Simulation summary

| crystal | space group | system | theory | result | lab value |
|---|---|---|---|---|---|
| GaZn2Cu5 | I4/mmm | - | PBEsol | formation energy from the elements -0.10 eV atom⁻¹ | - |
| Ga5In2PSb6 | R3m | at 1.5 GPa | r2SCAN | volume change -2.670 % | - |
| Ru2La3Ge3 | C2/m | - | r2SCAN | volume 23.6 Å³ per atom | - |
| CO2 | P4_2/mnm | at 0.5 GPa | PBEsol+D3 | volume 13.4 Å³ per atom | CO2 (Pa-3) at ambient pressure: volume 14.82 Å³/atom (150 K, diffraction) |